First-principles data

PBEsol gives Au3Bi3SeTe5 in Cm (remark: doubtful: the cells may differ in a second way, such as a distortion that only some of them made, so their differences needn't come from the stated change) a modulus of rigidity (Hill average) of 6.66 GPa and a VRH-averaged elastic modulus E of 18.76 GPa. r2SCAN gives CdHgSSe in Ima2 a volume of 27.5 Å³ per atom. mBEEF predicts that HfIr5Al4 intermetallic in P4/mmm (under uniaxial strain of +2.25% in the [001] direction) has a volume of 13.9 Å³ per atom. MACE-MPA-0 (machine-learned potential) gives AlAsIn2Sb2 in F222 (under uniaxial strain of +2% in the [001] direction) an E_strain of 1.942 meV atom⁻¹ and a uniaxial stress (tension positive) of 1.216 GPa. PBEsol predicts that TiWMn4 intermetallic in P-3m1 has an average DOS within approximately ±0.4 eV of the Fermi level of 1.331 states/eV per atom, a modulus of rigidity (Hill average) of 97.35 GPa, a VRH-averaged elastic modulus E of 261.8 GPa, a second-order elastic constant C11 of 415.3 GPa, a second-order elastic constant C12 of 234.2 GPa and a second-order elastic constant C13 of 195.5 GPa. SOGGA11 gives the nickel silver tin antimonide Ni4AgSn2Sb in I4/mmm a volume of 18.5 Å³ per atom. evGW@r²SCAN predicts that Ba3OP2Zn in P4/mmm has a calculated Eg (direct) of 1.696 eV. PET-MAD-S 1.6 (machine-learned potential) predicts that GeSi5Sn2 in Imm2 has a longitudinal wave velocity of the polycrystalline aggregate of 5.532 km/s, a polycrystalline shear wave velocity of 3.117 km/s and a ΘD (elastic) of 358.1 K. r²SCAN-L predicts that rhodium dinitride (RhN2) in Pnnm (+1.6% strain along the [010] axis, no transverse cell relaxation) has an average DOS within approximately ±0.2 eV of the Fermi level of 0.546 states/eV per atom. LDA predicts that fcc elemental tin (remark: doubtful: the k-mesh, or the interpolation on it, may be too coarse) has a ΔE relative to I4/mmm of 16.76 meV atom⁻¹. optPBE-vdW gives RePd5 intermetallic in Cmmm (-1.2% biaxial strain parallel to (001)) a volume of 15.1 Å³ per atom. PET-OMAD-S (machine-learned potential) gives AgSSbSe in R3m (remark: without LO-TO splitting) a top zone-centre optical mode of 211 1/cm. HSE06 gives the yttrium indium oxide Y2In4O9 in Cm (+1% biaxial strain parallel to (001)) a calculated Eg (direct) of 3.064 eV. MS2 predicts that H2KO3PS in Cm (remark: doubtful: it includes the strain energy of another functional's geometry) has a formation enthalpy of -1.49 eV atom⁻¹. LDA predicts that TaIrCoZn intermetallic in F-43m has a net magnetic moment μ of 0.15 Bohr magnetons per atom. SCAN gives the manganese selenide Mn3Se4 in P63/m (moments aligned ferromagnetically) (remark: doubtful: it includes the strain energy of another functional's geometry) a formation enthalpy of -0.68 eV atom⁻¹. PET-OMat-S+D3(BJ) (machine-learned potential) gives the lanthanum tin bromide La2SnBr2 in R-3m (+1% biaxial strain parallel to (0001)) an E_strain of 1.075 meV atom⁻¹ and a mean biaxial stress (tension positive) of 0.486 GPa. PET-MAD-S 1.6 (machine-learned potential) predicts that the barium tin fluoride Ba4SnF10 in I4/m has a minimum optical phonon frequency ω_min at the Γ point (imaginary modes negative) of -72.51 1/cm. LDA gives the iron cobalt silicide Fe2Co2Si in R-3m a net magnetic moment μ of 1.28 Bohr magnetons per atom. PET-OMat-S+D3(BJ) (machine-learned potential) predicts that the lanthanum titanium oxide La4Ti3O12 in R-3 (under 6 GPa) has a volume of 11.9 Å³ per atom. In experiments on La4Ti3O12 (R-3) at ambient pressure, the volume is 12.33 Å³/atom (diffraction). HSE06 gives Hg4MgSeTe4 in Imm2 a calculated energy band gap of 0.40 eV. HSE06+BSE gives Br4Cl2K2Se in I4/m a lowest direct exciton binding energy of 1.193 eV and a lowest bright exciton energy of 1.924 eV. HISS gives Ba4Pd intermetallic in Pm-3m a calculated energy band gap of 0.00 eV. r2SCAN predicts that ZnSnBi2 in Pmmn (+2% uniaxial strain along [001], other dimensions held) has an average DOS within approximately ±0.2 eV of the Fermi level of 0.461 states/eV per atom, an E_strain of 2.673 meV atom⁻¹ and a uniaxial stress (tension positive) of 1.496 GPa. rev-vdW-DF2 predicts that boron monoselenide (BSe) in R-3m (under 3 GPa) has an electron effective mass of 0.31 mₑ. SevenNet-l3i5 (machine-learned potential) predicts that MnNi3Al2 intermetallic in P4/mmm has a second-order elastic constant C44 of 75.05 GPa and a νH of 0.393. HSE06 predicts that C4Ge2Si3Sn3 in P3m1 (under 4 GPa) has an average DOS within approximately ±0.4 eV of the Fermi level of 0.117 states/eV per atom. HISS gives IrCo6Ni5 in Cmmm (+1.5% uniaxial strain along [001]) a net magnetic moment μ of 1.37 Bohr magnetons per atom. B3LYP predicts that zinc-blende ZnPo has a calculated Eg (direct) of 0.506 eV. GFN1-xTB (tight binding) predicts that As5In6P in C222 has a ΘD (elastic) of 184.4 K. r2SCAN predicts that the copper bismuth oxide CuBi3O6 in P2/m (remark: doubtful) has an electron effective mass of 3.46 mₑ. MACE-MPA-0 (machine-learned potential) predicts that ZnPb4S5 in R-3m has a volume of 24.8 Å³ per atom.